Ti$_4$Nb$_4$C$_5$ (space group Cm) / DFT-PBE / volume: 12.9 Å³/atom
Pt, -1.2% biaxial strain in the (111) plane / LAK / volume: 16.0 Å³/atom; vs experiment: unstrained Pt (Fm-3m): volume = 15.08 Å³/atom (diffraction)
ZrTi$_2$VS$_8$ (space group P2/m) / DFT-PBEsol / calculated band gap: 0.00 eV
wurtzite AlSb / DFT-PBEsol / energy relative to the zinc blende structure: 6.88 meV/atom
Cu$_3$O$_4$ (space group Fd$\bar{3}$m), on the lattice of Co3O4 / DFT-PBEsol / calculated band gap: 0.00 eV
Al$_4$PSb$_3$ (space group Pmm2), -1% biaxial strain in the (001) plane / DFT-r2SCAN / calculated band gap: 0.87 eV
Na4Au3 (space group Cmmm), +1% biaxial strain in the (001) plane / rev-vdW-DF2 / density of states within about 0.2 eV of the Fermi level: 0.266 states/eV per atom
Ti$_2$Sn$_2$S$_7$Se (space group P3m1) / PBE+D3(BJ) / volume: 21.0 Å³/atom